Calculations on orthorhombic ZrSc7Si (space group Fmm2) with DFT (PBEsol) yield an E_f of -0.1 eV/atom.

With r2SCAN meta-GGA, we obtain for HfAuCuIn (space group F-43m) an E_f of -0.3 eV/atom.

With r2SCAN meta-GGA, we obtain for Pd7SnPb7 (space group Pm) an E_f of -0.3 eV/atom.

With SOGGA, we obtain for Y3Au3Ag3In2Ga (space group Imm2) an E_f of -0.6 eV/atom.

Experiment gives MnAl3 (phase not stated) a formation enthalpy of -15.3 kcal/mol (298 K). Calculations on tetragonal MnAl3 (space group P42/mnm) with DFT (PBEsol) yield an E_f of -0.2 eV/atom.

Calculations on rhombohedral La3ScO6 (space group R-3) with revTPSS (remark: doubtful: it includes the strain energy of another functional's geometry) yield an E_f of -3.5 eV/atom.

Calculations on monoclinic Sc8Ir2Cu3AuIn2 (space group Pm) with SevenNet-l3i5 (machine-learned potential) yield an E_f of -0.6 eV/atom.

With r2SCAN meta-GGA, we obtain for orthorhombic RuNiSi (space group Pnma) an E_f of -0.5 eV/atom.

Calculations on TaSeTe (space group P3m1) with r2SCAN+D3(BJ) yield an E_f of -0.6 eV/atom.

Calculations on cubic Fr2PdBr6 (space group Fm-3m) with BEEF-vdW (remark: doubtful: it includes the strain energy of another functional's geometry) yield an E_f of -1.2 eV/atom.

In the lab, FeAl (Pm-3m) shows a formation enthalpy of -50 kJ/mol (thermochemical measurement). Calculations on orthorhombic iron monoaluminide (space group Imma) with DFT (PBEsol) yield an E_f of -0.3 eV/atom.

Calculations on a freestanding sheet of rhombohedral germanium selenide (space group R-3m) (layer count 1) with rVV10 yield an E_f of 0.0 eV/atom.

With SevenNet-l3i5 (machine-learned potential), we obtain for rhombohedral Pt3Ti2NiAl9 (space group R3) an E_f of -0.7 eV/atom.

With BLYP, we obtain for orthorhombic RuPdGeSi (space group Pmn21) (remark: doubtful: it includes the strain energy of another functional's geometry) an E_f of -0.2 eV/atom.

With DFT-LDA, we obtain for Co3Al4 (space group R-3m) (remark: doubtful: it includes the strain energy of another functional's geometry) an E_f of -0.5 eV/atom.

With r2SCAN meta-GGA, we obtain for Co2Ge3 (space group C2/c) an E_f of 0.0 eV/atom.

With r2SCAN meta-GGA, we obtain for triclinic Cd6TeSe5 (space group P1) (remark: doubtful: it includes the strain energy of another functional's geometry) an E_f of -0.6 eV/atom.

With r2SCAN+D3(BJ), we obtain for a freestanding sheet of monoclinic In8Te2Se3S3 (space group Cm) (layer count 1) an E_f of -0.6 eV/atom.

With DFT (PBEsol), we obtain for Hf2MoIn (space group P4/mmm) an E_f of -0.2 eV/atom.

With rev-vdW-DF2, we obtain for triclinic Zr2SO3I4 (space group P1) (remark: doubtful: it relaxed to a cell whose proportions differ from the given one's by over 8%) an E_f of -1.5 eV/atom.

With r2SCAN meta-GGA, we obtain for rhombohedral Sr2CaLaNi8 (space group R3m) an E_f of -0.1 eV/atom.

Calculations on tetragonal Mg5Au4Ge (space group P4/mmm) with HSE06 hybrid DFT (remark: doubtful: it includes the strain energy of another functional's geometry) yield an E_f of -0.5 eV/atom.

In experiments on WO3 (monoclinic, P21/c), the formation enthalpy is -842.7 kJ/mol (298 K). With DFT (PBEsol), we obtain for hexagonal tungsten trioxide (space group P6/mmm) (remark: doubtful: it includes the strain energy of another functional's geometry) an E_f of -2.3 eV/atom.

With r2SCAN meta-GGA, we obtain for rhombohedral Mg2Pb2SnS5 (space group R-3m) (remark: doubtful: it includes the strain energy of another functional's geometry) an E_f of -1.0 eV/atom.